Calculated properties

Compound; Space group; System; Method; Result; measured
Pb3SeTe2; I4/mmm, no. 139; -; DFT-PBEsol; calculated smallest direct gap 0.314 eV; -
BaSn2Te3; P-3m1, no. 164; +2.4% strain along the [0001] axis, no transverse cell relaxation; GLLB-SC; calculated smallest direct gap 1.228 eV; -
Pb5SnZnSe7; R3m, no. 160; +2% [0001] uniaxial strain; hybrid DFT (HSE06); calculated smallest direct gap 0.989 eV; -
kesterite CZTS; -; -1.2% [110] uniaxial strain; hybrid DFT (HSE06); "calculated smallest direct gap 1.508 eV; ΔE vs. the undeformed cell 0.859 meV per atom; uniaxial normal stress (compression negative) -1.012 GPa"; -
PbHg3Te4; P-43m, no. 215; -; r²SCAN0; calculated smallest direct gap 1.783 eV; -
AsOF; Cc, no. 9; (100) plane strained biaxially by +2%; rVV10; calculated smallest direct gap 3.905 eV; -
RbY2TlSe4; P-6m2; -; DFT (r2SCAN); calculated smallest direct gap 2.966 eV; -
GeCl2F; I4/mmm, no. 139; -; GW (G₀W₀@HSE06); calculated smallest direct gap 4.137 eV; -
Al5NPAs3; Imm2, no. 44; -; DFT (LDA); calculated smallest direct gap 0.977 eV; -
Ge3Bi2Te6; R-3m; -; hybrid DFT (HSE06); calculated smallest direct gap 1.013 eV; band gap = 0.24 eV (0 K)
chalcopyrite silver gallium selenide; I-42d, no. 122; 1 GPa; hybrid DFT (HSE06); calculated smallest direct gap 1.466 eV; AgGaSe2 (I-42d) at ambient pressure: band gap = 1.79 eV (single crystal, 80 K, optical absorption edge)
cubic Ba2BiTaO6; Fm-3m; -; DFT (r2SCAN); calculated smallest direct gap 3.000 eV; Ba2BiTaO6 (R-3): band gap = 3.2 eV (film, 40 nm, optical absorption)
InBrI2; P-1, no. 2; 4 GPa; evGW@r²SCAN; calculated smallest direct gap 2.777 eV; -
Ba3Ga2O6; R-3c, no. 167; -; DFT-PBEsol; calculated smallest direct gap 2.690 eV; -
ruthenium tetroxide; C2/c, no. 15; -; r²SCAN+rVV10; calculated smallest direct gap 2.647 eV; -
LaCdGeI; R-3m, no. 166; -; HSE06+D3(BJ); calculated smallest direct gap 1.497 eV; -
Sc2Se2Te; Immm, no. 71; (001) plane strained biaxially by +1%; hybrid DFT (HSE06); "calculated smallest direct gap 2.099 eV; direction-averaged hole mass mh (harmonic mean) 0.257 m_e; ΔE vs. the undeformed cell 2.015 meV per atom; avg. in-plane stress (+ = tension) 1.182 GPa"; -
OsGe; P213; -; MS1; calculated smallest direct gap 0.403 eV; -
Mg3Pb4S3Se4; R3m, no. 160; -; hybrid DFT (HSE06); calculated smallest direct gap 1.316 eV; -
Cu2AgAsSeS3; Cm, no. 8; -; DFT (r2SCAN); calculated smallest direct gap 0.281 eV; -
Ga4GeSb2Se; I-42m, no. 121; -; PBE0; calculated smallest direct gap 1.200 eV; -
AgTeO3; P21/m; -; evGW0@PBEsol; calculated smallest direct gap 2.834 eV; -
β-vanadium pentoxide; -; under biaxial strain of +2% in the (001) plane, other dimensions fixed; HSE06+D3(BJ); calculated smallest direct gap 3.122 eV; unstrained V2O5 (Pmmn): smallest direct gap = 2.3 eV (powder, diffuse reflectance)
scheelite-type BaMoO4; I41/a; -; evGW0@r²SCAN; calculated smallest direct gap 6.972 eV; optical gap = 4.5 eV (scheelite, powder, ball-milled 5 h at 500 rpm, crystallite size 24 nm, UV-Vis absorption)
HfZr2S5Te; P1, no. 1; (001) plane strained biaxially by -1%; HSE06+D3; "calculated smallest direct gap 1.788 eV; direction-averaged hole mass mh (harmonic mean) 0.365 m_e; ΔE vs. the undeformed cell 2.387 meV per atom; avg. in-plane stress (+ = tension) -1.470 GPa"; -
InAlCl6; C2, no. 5; -; r²SCAN+rVV10; calculated smallest direct gap 4.479 eV; -
orthorhombic aluminum tungstate; -; -; DFT-PBEsol; calculated smallest direct gap 4.578 eV; -
Ca2ScAgS4; P2/m; +2.4% uniaxial strain along [100]; HSE03; calculated smallest direct gap 1.841 eV; -
Rb4HfO4; I-42m, no. 121; -; evGW@r²SCAN; calculated smallest direct gap 4.848 eV; -
CdGa4As4Se; R3m, no. 160; +2% [11-20] uniaxial strain; hybrid DFT (HSE06); "calculated smallest direct gap 1.035 eV; ΔE vs. the undeformed cell 2.884 meV per atom; uniaxial normal stress (compression negative) 2.051 GPa"; -
tungsten thiotetrabromide; P-1, no. 2; -; HSE06+D3; calculated smallest direct gap 2.322 eV; -
LiAs3O8; C2/m, no. 12; (001) plane strained biaxially by -3%; evGW@r²SCAN; calculated smallest direct gap 5.425 eV; -